[DFT (PBEsol)] rhombohedral InB3N2As2 [R3m], external pressure of 16 GPa: lattice parameter a = 3.149 angstrom, cell length c = 31.29 angstrom, crystallographic density Dx = 6.027 g/cm^3, average nearest-neighbor distance ⟨dNN⟩ = 1.730 angstrom, distance from arsenic to the closest atom in its first coordination shell = 1.953 angstrom, maximum first-shell bond length around arsenic = 1.993 angstrom
[DFT (PBE)] rhombohedral Ni6MnO8 [R-3m], +0.5% equibiaxial strain in (0001): lattice parameter a = 5.953 angstrom, cell length c = 14.27 angstrom, crystallographic density Dx = 6.087 g/cm^3, average nearest-neighbor distance ⟨dNN⟩ = 2.010 angstrom, distance from nickel to the closest atom in its first coordination shell = 2.084 angstrom, maximum first-shell bond length around nickel = 2.098 angstrom
[DFT (PBEsol)] rhombohedral Al2O3 [R-3], under uniaxial strain of +2% in the [0001] direction: lattice parameter a = 4.805 angstrom, cell length c = 13.71 angstrom, crystallographic density Dx = 3.706 g/cm^3, average nearest-neighbor distance ⟨dNN⟩ = 1.859 angstrom, distance from oxygen to the closest atom in its first coordination shell = 1.841 angstrom, maximum first-shell bond length around oxygen = 2.006 angstrom [measured: unstrained Al2O3 (α (corundum), R-3c): density 3.97 g/cm³ (298 K)]
[DFT (PBE)] BaSrRu2O6 [P4/mmm]: lattice parameter a = 4.004 angstrom, cell length c = 8.000 angstrom, crystallographic density Dx = 6.772 g/cm^3, average nearest-neighbor distance ⟨dNN⟩ = 2.158 angstrom
[DFT (PBE)] trigonal RuCo2Si6 [P-3m1]: lattice parameter a = 3.804 angstrom, cell length c = 9.743 angstrom, crystallographic density Dx = 5.269 g/cm^3, average nearest-neighbor distance ⟨dNN⟩ = 2.308 angstrom
[PBE+U] monoclinic MnCoP2O7 [C2]: lattice parameter a = 6.637 angstrom, b-axis lattice constant = 8.525 angstrom, cell length c = 4.570 angstrom, interaxial angle β in the conventional cell = 102.7 degrees
[PBE+D3(BJ)] monoclinic Sn2GeSe6 [C2/m], -2.4% equibiaxial strain in (001): lattice parameter a = 13.34 angstrom, b-axis lattice constant = 3.677 angstrom, cell length c = 9.037 angstrom, crystallographic density Dx = 6.056 g/cm^3, average nearest-neighbor distance ⟨dNN⟩ = 2.637 angstrom, distance from germanium to the closest atom in its first coordination shell = 2.594 angstrom
[r2SCAN meta-GGA] hexagonal LiZnSb [P63mc]: lattice parameter a = 4.418 angstrom, cell length c = 7.167 angstrom, crystallographic density Dx = 5.319 g/cm^3, average nearest-neighbor distance ⟨dNN⟩ = 2.732 angstrom, distance from antimony to the closest atom in its first coordination shell = 2.687 angstrom, maximum first-shell bond length around antimony = 3.271 angstrom [measured: a = 4.428, c = 7.154 Å (powder XRD), density 5.222 g/cm³ (GaGeLi type)]
[DFT (PBE)] orthorhombic CoNiGe2 [Pmc21], -1.5% equibiaxial strain in (100): lattice parameter a = 3.491 angstrom, b-axis lattice constant = 5.860 angstrom, cell length c = 5.233 angstrom, crystallographic density Dx = 8.155 g/cm^3, average nearest-neighbor distance ⟨dNN⟩ = 2.339 angstrom, distance from cobalt to the closest atom in its first coordination shell = 2.334 angstrom
[DFT (PBE)] tetragonal CsKNO8I [I-4m2], under uniaxial strain of +1.2% in the [110] direction: lattice parameter a = 5.852 angstrom, cell length c = 13.74 angstrom, crystallographic density Dx = 3.112 g/cm^3, average nearest-neighbor distance ⟨dNN⟩ = 1.818 angstrom, distance from cesium to the closest atom in its first coordination shell = 3.219 angstrom, maximum first-shell bond length around cesium = 3.443 angstrom
[r2SCAN meta-GGA] Nb8As3P5 [Cm]: lattice parameter a = 12.05 angstrom, b-axis lattice constant = 3.376 angstrom, cell length c = 13.57 angstrom, crystallographic density Dx = 7.035 g/cm^3, average nearest-neighbor distance ⟨dNN⟩ = 2.554 angstrom, interaxial angle β in the conventional cell = 106.3 degrees
[DFT (PBE)] trigonal KRbAl2Ge2O8 [P3], +3% equibiaxial strain in (0001): lattice parameter a = 5.535 angstrom, cell length c = 9.112 angstrom, crystallographic density Dx = 3.103 g/cm^3, average nearest-neighbor distance ⟨dNN⟩ = 1.964 angstrom, distance from aluminum to the closest atom in its first coordination shell = 1.754 angstrom, maximum first-shell bond length around aluminum = 1.788 angstrom
[DFT-LDA] trigonal V6PN2 [P312]: lattice parameter a = 5.102 angstrom, cell length c = 4.499 angstrom, crystallographic density Dx = 5.971 g/cm^3, average nearest-neighbor distance ⟨dNN⟩ = 1.999 angstrom
[r2SCAN meta-GGA] monoclinic Ir2PtNiSi4 [Pm], -3% equibiaxial strain in (100): lattice parameter a = 5.514 angstrom, b-axis lattice constant = 3.371 angstrom, cell length c = 5.801 angstrom, crystallographic density Dx = 11.56 g/cm^3, average nearest-neighbor distance ⟨dNN⟩ = 2.348 angstrom, distance from iridium to the closest atom in its first coordination shell = 2.336 angstrom
[DFT (PBE)] tetragonal CaOsO2Se [P4/mmm], external pressure of 12 GPa: lattice parameter a = 3.853 angstrom, cell length c = 5.099 angstrom, crystallographic density Dx = 7.486 g/cm^3, average nearest-neighbor distance ⟨dNN⟩ = 2.211 angstrom, distance from calcium to the closest atom in its first coordination shell = 2.725 angstrom, maximum first-shell bond length around calcium = 2.725 angstrom
[DFT (PBEsol)] tetragonal Na3Cl2Br [I4/mmm]: lattice parameter a = 4.043 angstrom, cell length c = 17.10 angstrom, crystallographic density Dx = 2.611 g/cm^3, average nearest-neighbor distance ⟨dNN⟩ = 2.795 angstrom, distance from bromine to the closest atom in its first coordination shell = 2.859 angstrom, maximum first-shell bond length around bromine = 2.924 angstrom
[PBE+D3(BJ)] Ti5AlI2 [I4/mmm], -1% uniaxial strain along [001]: lattice parameter a = 3.918 angstrom, cell length c = 21.79 angstrom, crystallographic density Dx = 5.163 g/cm^3, average nearest-neighbor distance ⟨dNN⟩ = 2.795 angstrom, distance from iodine to the closest atom in its first coordination shell = 2.867 angstrom, maximum first-shell bond length around iodine = 2.867 angstrom
[r2SCAN meta-GGA] CsCl-type CsAu, external pressure of 6 GPa: lattice parameter a = 3.959 angstrom, crystallographic density Dx = 8.825 g/cm^3, average nearest-neighbor distance ⟨dNN⟩ = 3.429 angstrom, distance from cesium to the closest atom in its first coordination shell = 3.429 angstrom, maximum first-shell bond length around cesium = 3.429 angstrom, relative change in volume ΔV/V0 = -20.89 % [measured: CsAu (CsCl type, Pm-3m) at ambient pressure: density 7.065 g/cm³; CsAu (Pm-3m) at ambient pressure: a = 4.263 Å (X-ray diffraction)]
[r2SCAN meta-GGA] rhombohedral ScYO3 [R3c], under uniaxial strain of -0.75% in the [0001] direction: lattice parameter a = 5.580 angstrom, cell length c = 14.30 angstrom, crystallographic density Dx = 4.698 g/cm^3, average nearest-neighbor distance ⟨dNN⟩ = 2.104 angstrom, distance from oxygen to the closest atom in its first coordination shell = 2.072 angstrom, maximum first-shell bond length around oxygen = 2.359 angstrom [measured: unstrained ScYO3 (perovskite, Pnma): density 4.931 g/cm³ (from unit-cell volume)]
[PBE+D3(BJ)] monoclinic WMoSeTe3 [Pm], +2% equibiaxial strain in (001): lattice parameter a = 6.278 angstrom, b-axis lattice constant = 3.499 angstrom, cell length c = 12.98 angstrom, crystallographic density Dx = 8.637 g/cm^3, average nearest-neighbor distance ⟨dNN⟩ = 2.696 angstrom, distance from molybdenum to the closest atom in its first coordination shell = 2.632 angstrom
[PBE+U] orthorhombic CuNi5F12 [Cmmm]: lattice parameter a = 6.622 angstrom, b-axis lattice constant = 6.666 angstrom, cell length c = 9.395 angstrom
[r2SCAN meta-GGA] Cd3Mg4O7 [Imm2], -1% uniaxial strain along [010]: lattice parameter a = 3.335 angstrom, b-axis lattice constant = 23.35 angstrom, cell length c = 4.874 angstrom, crystallographic density Dx = 4.781 g/cm^3, average nearest-neighbor distance ⟨dNN⟩ = 2.016 angstrom, distance from cadmium to the closest atom in its first coordination shell = 2.192 angstrom
[DFT (PBEsol)] clinopyroxene MgGeO3 [C2/c], +1.2% uniaxial strain along [001]: lattice parameter a = 9.591 angstrom, b-axis lattice constant = 8.902 angstrom, cell length c = 5.234 angstrom, crystallographic density Dx = 4.387 g/cm^3, maximum first-shell bond length around germanium = 1.823 angstrom, mean transverse strain ε_trans = -0.283 % [measured: MgGeO3 (C2/c): a = 9.604, b = 8.937, c = 5.16 Å (298 K, X-ray powder diffraction, on the paper's own axes); unstrained MgGeO3 (ilmenite, R-3): density 4.97 g/cm³]
[DFT (PBE)] TiTaCSi [R3m], at 6 GPa: lattice parameter a = 3.045 angstrom, cell length c = 19.78 angstrom, crystallographic density Dx = 8.437 g/cm^3, average nearest-neighbor distance ⟨dNN⟩ = 2.269 angstrom, distance from silicon to the closest atom in its first coordination shell = 2.723 angstrom, maximum first-shell bond length around silicon = 3.045 angstrom
[PBE+U] orthorhombic V9FeO15F5 [Amm2]: lattice parameter a = 15.36 angstrom, b-axis lattice constant = 6.349 angstrom, cell length c = 6.794 angstrom
[DFT-LDA] hexagonal NiSe [P63/mmc], +2% equibiaxial strain in (11-20): lattice parameter a = 3.654 angstrom, cell length c = 5.141 angstrom, crystallographic density Dx = 7.865 g/cm^3, average nearest-neighbor distance ⟨dNN⟩ = 2.433 angstrom, distance from nickel to the closest atom in its first coordination shell = 2.433 angstrom, maximum first-shell bond length around nickel = 2.571 angstrom [measured: unstrained NiSe (hexagonal, P63/mmc): density 7.2 g/cm³ (298 K); unstrained NiSe (β, NiAs type, P63/mmc): a = 3.66, c = 5.33 Å]
[DFT (PBE)] ZrTiN2 [R-3m], -3.6% biaxial strain in the (0001) plane: lattice parameter a = 3.027 angstrom, cell length c = 15.76 angstrom, crystallographic density Dx = 6.658 g/cm^3, average nearest-neighbor distance ⟨dNN⟩ = 2.155 angstrom, distance from zirconium to the closest atom in its first coordination shell = 2.254 angstrom, maximum first-shell bond length around zirconium = 2.254 angstrom
[DFT-LDA] tetragonal Mn2Al2PbGe [P4mm]: lattice parameter a = 3.986 angstrom, cell length c = 5.931 angstrom, crystallographic density Dx = 7.818 g/cm^3, average nearest-neighbor distance ⟨dNN⟩ = 2.522 angstrom
[DFT (PBE)] YNb3C3 [P-6m2], -1.5% biaxial strain in the (0001) plane: lattice parameter a = 3.424 angstrom, cell length c = 11.04 angstrom, crystallographic density Dx = 5.982 g/cm^3, average nearest-neighbor distance ⟨dNN⟩ = 2.114 angstrom, distance from niobium to the closest atom in its first coordination shell = 1.977 angstrom, maximum first-shell bond length around niobium = 2.396 angstrom
[DFT (PBEsol)] monoclinic Si2CGe [Cm]: lattice parameter a = 12.93 angstrom, b-axis lattice constant = 3.442 angstrom, cell length c = 8.473 angstrom, crystallographic density Dx = 3.881 g/cm^3, average nearest-neighbor distance ⟨dNN⟩ = 2.034 angstrom, interaxial angle β in the conventional cell = 106.5 degrees
[DFT (PBEsol)] gamma-Ge3N4, external pressure of 6 GPa: lattice parameter a = 8.164 angstrom, crystallographic density Dx = 6.689 g/cm^3, average nearest-neighbor distance ⟨dNN⟩ = 1.907 angstrom, average Ge-site bond length (first coordination sphere) = 1.954 angstrom [measured: Ge3N4 (Fd-3m) at ambient pressure: a = 8.213 Å (powder, X-ray diffraction); Ge3N4 (γ, spinel, Fd-3m) at ambient pressure: density 6.57 g/cm³]
[r2SCAN meta-GGA] orthorhombic Ag4Bi [Ccce]: lattice parameter a = 5.666 angstrom, b-axis lattice constant = 15.26 angstrom, cell length c = 4.959 angstrom, crystallographic density Dx = 9.923 g/cm^3, average nearest-neighbor distance ⟨dNN⟩ = 2.846 angstrom, distance from silver to the closest atom in its first coordination shell = 2.816 angstrom